Formula; Space group; System; Functional; Result; expt.
PtY2Te; R3m, #160; (11-20) surface plane, 8.3 Å thin film; DFT-PBEsol; work function 3.47 eV; -
Al3Mn4Ta; P4/mmm, #123; (1 1 0) surface plane, 8.5 Å thin film; DFT-PBEsol; surface energy 2.18 J m⁻²; -
Mo2GaC MAX phase; P63/mmc; Cd substituting for Ga, 1 in 8; DFT-PBEsol; electronic density of states near the Fermi level (within about 0.4 eV) 0.572 states/eV per atom; -
AlInP2; Pmm2, #25; neutral V_P (site 5 of 6), cell size N_atoms = 24; DFT-r2SCAN; "calculated largest energy gap near the Fermi level 0.726 eV; calculated energy gap between occupied and unoccupied states 0.000 eV"; In0.5Al0.5P (zincblende random alloy, F-43m): smallest direct gap = 2.6 eV (film, low-temperature optical absorption)